Simulation summary

wurtzite GaP (space group P63mc), +1.2% biaxial strain in the (10-10) plane by GLLB-SC → calculated Eg 2.15 eV; vs expt.: GaP (P63mc): band gap = 2.19 eV (nanostructure, film, 10 K, photoluminescence excitation)